DFT results

Compound & Symmetry & Case & experiment & Method & Remark & Calculated band gap [eV] \\
\hline
Li$_3$HgB$_4$C$_4$ & P2/m & - & - & PBE & - & 0.00 \\
K2MgH4 & I4/mmm & - & - & PBE0@PBE & - & 5.27 \\
Ge$_4$SSe$_3$ & Pm & +1% uniaxial strain along [010] & GeS0.25Se0.75 (alloy, Pnma): band gap = 1.27 eV (nanostructure, diffuse reflectance) & GW (G₀W₀@PBE) & doubtful: the step to a band edge, which was taken from another method's bands, may not hold here & 1.04 \\
Hf$_2$SSe$_2$Te & Cm & - & - & LDA & - & 0.00 \\
PbHfO$_3$ & R3m & on the lattice of PbTiO3 & unstrained PbHfO3 (perovskite, Pbam): band gap = 3.4 eV (optical measurement) & PBE & - & 2.81 \\
NbWS$_2$Te$_2$ & P3m1 & +0.5% uniaxial strain along [1-100] & - & PBE & - & 0.00 \\
rock salt ScN & - & +1.5% shear strain between [001] and [110] & unstrained ScN (rock salt, Fm-3m): band gap = 1.2 eV (ARPES) & PW91 & - & 0.00 \\
hexagonal antiperovskite NaBa$_3$N & - & -2% biaxial strain in the (10-10) plane & unstrained NaBa3N (P63/mmc): band gap = 0 eV (metallic, no gap) & PBEsol & - & 0.00 \\
NaCl-type LiH & - & -3% biaxial strain in the (111) plane, other dimensions held & - & HSE06@PBE & - & 3.93 \\
W$_2$MoHfSi$_5$ & Cm & - & - & r2SCAN & - & 0.00 \\
LaRhGe$_3$ & I4mm & - & band gap = 0 eV (a metal, no gap) & BLYP & - & 0.00 \\
YO & F-43m & -1% biaxial strain in the (110) plane & - & PBEsol & - & 0.00 \\
In$_2$AsN & Cm & - & - & PBEsol & - & 0.00 \\
Ga$_3$AlN$_4$ & P3m1 & - & Al0.25Ga0.75N (alloy, amorphous): optical gap = 4.1 eV (film, from transmission cutoff near 300 nm, UV-visible transmission) & HSE06@PBE & - & 3.40 \\
Na$_2$Li$_2$Ta$_3$NbO$_{12}$ & R3 & - & - & HSE06@PBE & - & 5.12 \\
NaSb$_2$NbO$_6$ & P4mm & at 4 GPa & - & HSE06@PBE & - & 1.55 \\